crystal  space group  case  theory  remark  result  measured
tetragonal LaAgAuGa2  No. 129  with the lattice vectors of LaRhAuGa2  HSE06  -  density of states within about 0.2 eV of the Fermi level 0.495 states/eV per atom  -
orthorhombic Mn5Pt  No. 65  +3.38% shear deformation between [001] and [100]  mTASK  -  density of states within about 0.4 eV of the Fermi level 0.504 states/eV per atom; largest spin moment on one atom 3.956 μB  -
orthorhombic Hf4ZrSnN8  No. 38  uniaxially strained by +1.2% along [010]  PBEsol  -  volume 12.0 Å³ per atom  -
hexagonal FePdS2  No. 187  -  PBEsol  -  volume 14.7 Å³ per atom  -
rhombohedral MgTi2C  No. 166  -  SCAN  doubtful: it includes the strain energy of another functional's geometry  formation energy -0.58 eV per atom  -
tetragonal La2Ir3NiP4  No. 115  +1.2% shear deformation between [110] and [001]  SCAN+rVV10  doubtful: the cell may not be fully relaxed  density of states within about 0.2 eV of the Fermi level 0.558 states/eV per atom  -
orthorhombic Sr2AuSn  No. 38  -  HSEsol  -  computed band gap 0.00 eV  -
triclinic C8H10N2O6  No. 1  uniaxially strained by -2.4% along [100]  rVV10  doubtful: the cell isn't fully relaxed  mean electron effective mass 5.52 electron masses  -
CdHgS2  Pna21  +1.5% biaxial strain in the (001) plane, other dimensions held  r²SCAN  -  hole mass (harmonic mean over directions) 0.222 m_e; energy relative to the unstrained cell 4.653 meV/atom; mean in-plane stress, positive in tension 1.878 GPa  -
rhombohedral KRuO3  No. 148  +4.5% biaxial strain parallel to (0001), zero out-of-plane strain  PBEsol+DMFT  -  largest lasting moment of a d shell in the paramagnet 0.441 μB; largest instantaneous moment of a d shell 1.774 μB; mass enhancement of the quasiparticles 1.419  -
orthorhombic Co3Pt5  No. 65  collinear AFM, moments changing sign from one (100) plane to the next  SOGGA11  -  volume 14.0 Å³ per atom  -
stannite Ag2CoSnS4  -  -  PBEsol+SOC  -  net magnetic moment 0.37 μB per atom  -
MgGeN2  R-3m  -0.5% uniaxial strain along [1-100]  r²SCAN  -  volume 9.4 Å³ per atom  -
rhombohedral ordered AlAs0.4Sb0.6  No. 166  uniaxially strained by -2% along [0001]  PET-OMat-S (machine-learned potential)  -  volume 21.4 Å³ per atom  -
rhombohedral Mg2Zn5S7  No. 160  -  PET-OMAD-S (machine-learned potential)  -  shear modulus (Hill average) 26.65 GPa; Young's modulus (Hill average) 70.79 GPa; elastic constant C11 108.7 GPa; elastic constant C12 53.12 GPa; elastic constant C13 41.22 GPa; elastic constant C33 129.7 GPa  -
hexagonal zinc sulfide  No. 186  uniaxial strain ∥ [1-100]: +2.25%, transverse dimensions constant  HSE06  -  computed smallest direct gap 3.248 eV  unstrained ZnS (zinc blende, F-43m): band gap = 3.68 eV (direct, bulk)
tetragonal Sc3CoAg2  No. 123  (001) biaxial strain, ε = +1.5%  LAK  -  net magnetic moment 0.08 μB per atom  -
wurtzite magnesium telluride  No. 186  -  r2SCAN0  -  volume 33.3 Å³ per atom  volume = 32.42 Å³/atom (diffraction)
orthorhombic MoTiSe4  No. 65  -  PBEsol  -  density of states within about 0.2 eV of the Fermi level 0.737 states/eV per atom  -
zinc-blende MgSe  F-43m  -1.5% biaxial strain in the (001) plane  DSH  -  onset of strong absorption (10 per μm) 5.413 eV; reflectance at 589 nm 11.79 %; refractive index at 589 nm 2.046; extinction coefficient at 589 nm 0.000; refractive index at 193 nm 3.334; extinction coefficient at 193 nm 0.763  unstrained MgSe (rock salt, Fm-3m): refractive index = 2.44 (at 589 nm)
tetragonal Bi2RuFeO6  No. 123  -  mTASK  -  net magnetic moment 0.62 μB per atom  -
tetragonal dichromium boride  No. 140  under an applied pressure of 4.5 GPa  r2SCAN-L  -  volume 9.1 Å³ per atom  Cr2B (I4/mcm) at ambient pressure: volume = 9.67 Å³/atom (diffraction)
rhombohedral Ag4CuBr5  No. 160  -  r²SCAN  -  mean electron effective mass 0.22 electron masses  -
orthorhombic Au2CdGeTe4  No. 25  -  PBEsol  -  density of states within about 0.4 eV of the Fermi level 0.328 states/eV per atom; energy relative to the I-42m order 17.83 meV/atom  -
hexagonal NaNbS2  No. 187  (0001) biaxial strain, ε = -2%  LDA+SOC  -  computed smallest direct gap 1.461 eV  -
cubic PdNbSe  No. 198  -  MACE-MPA-0 (machine-learned potential)  -  volume 18.8 Å³ per atom  -
WV2O6  C2  no spin  LDA  -  density of states within about 0.2 eV of the Fermi level 0.732 states/eV per atom  -
δ-WN  P-6m2  +1.5% uniaxial strain along [0001]  r²SCAN  -  mean transverse strain -0.516 %  -
trigonal NbW2MoS8  No. 156  -  HSE06  -  computed band gap 0.00 eV  -
monoclinic ordered In0.6Al0.3Ga0.1P  No. 6  (100) biaxial strain, ε = -1.5%  PBEsol  -  mean electron effective mass 0.16 electron masses  -
orthorhombic PtZn7Ag  No. 42  -  HSEsol  -  volume 14.3 Å³ per atom  -
SrCuCrS3  Cmcm  spins up-up-down  PBEsol  -  computed band gap 0.40 eV  -